Computed values

| crystal | space group | case | observed | theory | remark | result |
|---|---|---|---|---|---|---|
| 3R-MoS2 | R3m | +3% uniaxial strain along [11-20] | unstrained MoS2 (P63/mmc): highest zone-centre phonon 470 cm⁻¹ (300 K, infrared reflectivity) | GFN1-xTB (tight binding) | doubtful: it relaxed to a cell whose proportions differ from the given one's by over 8%; without LO-TO splitting | highest phonon wavenumber at q = 0 (without LO–TO splitting) 396 cm^-1 |
| SrLaCu4Si4 | Cmmm | - | - | PBEsol | - | mass density 5.888 g/cm³; mean nearest-neighbour (NN) spacing 2.557 Å; a-axis length 5.815 Å; cell parameter along the b axis 9.861 Å; lattice parameter c 5.833 Å; mean Sr–neighbor distance (16 nearest neighbors) 3.185 Å |
| zinc-blende CoN | - | -1.5% uniaxial strain parallel to [110] | - | PBEsol | without LO-TO splitting | highest phonon wavenumber at q = 0 (without LO–TO splitting) 647 cm^-1 |
| GeTl2Se2O8 | R-3m | - | - | PBEsol | - | bulk modulus 34 GPa |
| EuOH | R-3m | -4.5% isotropic strain within the (0001) plane | - | optPBE-vdW | - | cell volume per atom 13 Å3/atom |
| CaTiPt2Al | I-4m2 | - | - | PBEsol | - | C33 198.9 GPa; C44 34.82 GPa; Drude ħω_p (rms average over x, y and z) 3.275 eV; free-carrier plasma energy in the ab plane 3.521 eV; intraband plasma frequency ωp (E ∥ c) 2.718 eV; (ρλ)_avg over directions 14.33 10⁻¹⁶ Ω m² |
| BeMgSe2 | P-4m2 | - | - | PBEsol | - | cell volume per atom 21 Å3/atom |
| wurtzite-stannite MgCu2SiSe4 | - | +2.4% uniaxial strain parallel to [010] | - | r2SCAN+D3(BJ)-ATM | - | elastic strain energy 2.612 meV per atom; uniaxial normal stress (compression negative) 1.618 GPa |
| Sn2Si3C3 | Pm | +1% isotropic strain within the (100) plane | - | r²SCAN | - | cell volume per atom 15 Å3/atom |
| ScAlPAs | R3m | -0.5% isotropic strain within the (11-20) plane | - | HSE06 | - | calculated lowest direct band-gap energy E_dir 2.232 eV |
| LaPtAs | P-6m2 | - | - | vdW-DF2 | - | C13 40.82 GPa; C33 119.6 GPa; C44 24.10 GPa; Drude ħω_p (rms average over x, y and z) 1.880 eV; free-carrier plasma energy in the ab plane 2.048 eV; intraband plasma frequency ωp (E ∥ c) 1.489 eV |
| AlHF2 | C2/c | - | - | PET-OMAD-S (machine-learned potential) | - | S-wave velocity of the polycrystalline material 4.638 km/s; Debye temperature derived from elastic moduli 686.0 K |